First-principles data

HSE06 run on triclinic scandium vanadate (ScVO4) [P-1] finished: calculated smallest direct gap = 4.83 eV [lab value: ScVO4 (I41/amd): optical gap = 3.49 eV (77 K, lowest band of the luminescence excitation spectrum)]
HSE06 run on rhombohedral Ag3CrF6 [R-3] finished: calculated smallest direct gap = 3.08 eV
HSE06 run on orthorhombic CsAg2I3 [Pnma] finished: calculated smallest direct gap = 3.36 eV, calculated band-gap energy (incl. SOC) = 3.06 eV
HSE06 run on monoclinic NaNiSi2O6 [C2/c] finished: calculated smallest direct gap = 1.42 eV
HSE06 run on monoclinic lanthanum(III) tungstate (La2W3O12) [C2/c] finished: calculated smallest direct gap = 5.43 eV
HSE06 run on orthorhombic Na2Zn2TeO6 [C2221] finished: calculated smallest direct gap = 4.04 eV
HSE06 run on rhombohedral Ir2Si3S3 [R-3] finished: calculated smallest direct gap = 2.12 eV, calculated band-gap energy (incl. SOC) = 1.76 eV
HSE06 run on monoclinic ordered GeSe0.5S0.5 [P21/m] finished: calculated smallest direct gap = 1.57 eV, calculated band-gap energy (incl. SOC) = 1.53 eV [lab value: GeSe0.5S0.5 (alloy, Pnma): smallest direct gap = 1.38 eV (polarised absorption and photoreflectance), band gap = 1.38 eV (polarised absorption and photoreflectance)]
HSE06 run on tetragonal TiWFe4Al2 [P4/mmm] finished: calculated smallest direct gap = 1.00 eV, calculated band-gap energy (incl. SOC) = 0.80 eV
r2SCAN run on Zn(NH2)F [Pmm2] finished: calculated smallest direct gap = 3.32 eV
HSE06 run on Cu2GeS3 [Imm2] finished: calculated smallest direct gap = 0.75 eV, calculated band-gap energy (incl. SOC) = 0.75 eV, ρ = 4.39 g/cc, energy above the convex hull of competing phases = 6 meV per atom [lab value: Cu2GeS3 (Cc): band gap = 1.65 eV (powder, 295 K, quantum-efficiency edge); Cu2GeS3 (high-temperature, F-43m): density = 4.45 g/cm³]
r2SCAN+rVV10 run on tetragonal Be2SiC2 [P42/nmc] finished: calculated smallest direct gap = 1.38 eV
HSE06 run on tetragonal SiC3 [I-42d] finished: calculated smallest direct gap = 2.34 eV
r2SCANh run on CaSn2Ge(SO4)6 [R3] finished: calculated smallest direct gap = 4.25 eV, calculated band-gap energy (incl. SOC) = 4.20 eV, ρ = 3.00 g/cc, energy above the convex hull of competing phases = 23 meV per atom
HSE06 run on stannite Cu2HgSnSe4 finished: calculated smallest direct gap = 0.30 eV, calculated band-gap energy (incl. SOC) = 0.22 eV [lab value: band gap = 0.17 eV (stannite, 300 K, direct), band gap = 0.17 eV (tetragonal)]
HSE06 run on SbAsO4 [C2221] finished: calculated smallest direct gap = 4.56 eV, ρ = 4.43 g/cc